| crystal | space group | system | theory | remark | result | expt. |
|---|---|---|---|---|---|---|
| TiNb2RuN2 | Imm2 | on the lattice of TiMo2RuN2 | DFT (PBEsol) | - | electrical resistivity at 300 K 49.9 μΩ·cm | - |
| AlGaSnI6 | R3 | - | SevenNet-0+D3(BJ) (machine-learned potential) | - | V/N 39.9 A^3/atom | - |
| Ba4Te3O | Pm-3m | - | DFT (PBEsol) | - | stiffness matrix element C44 13.08 GPa; Poisson's ratio (Voigt–Reuss–Hill average) 0.260; polycrystalline longitudinal sound velocity 3.450 km s⁻¹; speed of sound (shear waves, polycrystal) 1.966 km s⁻¹; Debye temperature ΘD from the average sound velocity 193.4 K | - |
| KNa2SbS2Se2 | Fmm2 | - | DFT (PBEsol) | - | ΔHf -0.80 eV/atom | - |
| Hf2TiS3Se3 | R3 | - | rVV10 | without LO-TO splitting | highest-frequency Γ mode without LO–TO splitting 303 cm-1 | - |
| CoPd5 | P-62m | - | DFT (PBEsol) | - | density of states N(E) averaged over approximately EF ± 0.2 eV 1.373 states/eV per atom; spin polarization near the Fermi level -71.65 %; maximum spin magnetic moment on a single atom 2.218 μ_B | - |
| Hf2PbN | P6_3/mmc | - | TM | - | density of states N(E) averaged over approximately EF ± 0.2 eV 0.396 states/eV per atom | - |
| COTe | R3m | - | DSH | - | theoretical E_gap 5.51 eV | - |
| ordered Mg0.2Hg0.6Zn0.2Te | R3m | at 4.5 GPa | DFT (PBEsol) | without LO-TO splitting | highest-frequency Γ mode without LO–TO splitting 299 cm-1 | - |
| Zn2GeO4 | Imma | - | DFT (PBEsol) | - | ΔHf -1.56 eV/atom | - |
| Zn6S5Se | C2/m | - | PET-MAD-S 1.6 (machine-learned potential) | without LO-TO splitting | highest-frequency Γ mode without LO–TO splitting 303 cm-1 | - |
| MgBe4SSe4 | I-4m2 | - | PET-MAD-S 1.6 (machine-learned potential) | without LO-TO splitting | highest-frequency Γ mode without LO–TO splitting 593 cm-1 | - |
| K5H4F | R-3m | +2.4% shear strain between [0001] and [11-20] | r2SCAN meta-GGA | - | strain-induced change in total energy 0.540 meV atom⁻¹; stress in shear 0.333 GPa | - |
| ZrVSi | P4/nmm | on the lattice of NbVSi | r2SCAN meta-GGA | - | theoretical E_gap 0.00 eV | - |
| LuCoF6 | R-3 | - | PET-OMat-S (machine-learned potential) | - | G_VRH 20.44 GPa; Hill Young's modulus EH 46.18 GPa; stiffness matrix element C11 48.93 GPa; stiffness matrix element C12 -10.02 GPa; stiffness matrix element C13 16.46 GPa; stiffness matrix element C33 57.04 GPa | - |
| Ag5Au | Pmmm | - | r2SCAN meta-GGA | - | D_calc 11.77 g/cm^3; mean nearest-neighbor separation 2.868 angstrom; a-axis lattice constant 2.868 angstrom; lattice parameter b 4.146 angstrom; lattice parameter c 8.732 angstrom; average distance from the Au site to its 12 nearest neighbors 2.908 angstrom | - |
| YAgAu2 | P4/mmm | - | WC+SOC | - | density of states N(E) averaged over approximately EF ± 0.2 eV 0.608 states/eV per atom; average Fermi velocity 5.350 10⁵ m/s | - |
| Zn3SnTe4 | I-42m | - | DFT (PBEsol) | - | V/N 31.6 A^3/atom | - |
| Be2Zn2Se3S | Cm | - | WC | doubtful: it includes the strain energy of another functional's geometry | ΔHf -0.78 eV/atom | - |
| AlN | R3m | at 2.5 GPa | GAM | - | theoretical minimum direct energy gap 4.355 eV | AlN (F-43m): smallest direct gap = 5.93 eV (film, spectroscopic ellipsometry) |
| LiGaSe2 | I-42d | - | rSCAN | - | me* 0.27 mₑ | - |
| Al2AsSb | P-4m2 | -1.5% uniaxial strain along [110] | GAM | - | strain-induced change in total energy 1.398 meV atom⁻¹; longitudinal stress in uniaxial tension (+) or compression (−) -0.962 GPa | - |
| CsClF2 | C2/m | - | PET-MAD-S 1.6+D3(BJ) (machine-learned potential) | - | G_VRH 5.25 GPa; Hill Young's modulus EH 13.97 GPa; Poisson's ratio (Voigt–Reuss–Hill average) 0.330; polycrystalline longitudinal sound velocity 2.584 km s⁻¹; speed of sound (shear waves, polycrystal) 1.300 km s⁻¹; Debye temperature ΘD from the average sound velocity 143.7 K | - |
| AgCuZn2 | P4/mmm | - | PET-OMAD-S (machine-learned potential) | - | ΔHf -0.09 eV/atom | - |